First-principles data

At the AM05 level, wurtzite GaSb (P63mc) shows a volume of 29.2 Å³/atom.

According to GGA-PBEsol, Sn2Pb3Si3 (R3m) ((0001)-plane biaxial strain: -1%) has a volume of 32.0 Å³/atom.

According to MACE-MPA-0+D3(BJ) (machine-learned potential), rutile TiO2 (P42/mnm) ((001)-plane biaxial strain: +1.5%) has a volume of 10.7 Å³/atom. As measured, unstrained TiO2 (P42/mnm) has a volume of 10.39 Å³/atom (300 K, diffraction).

According to LDA, Ti4CN3 (Cmmm) (-1% biaxial strain in the (001) plane) has a volume of 9.1 Å³/atom.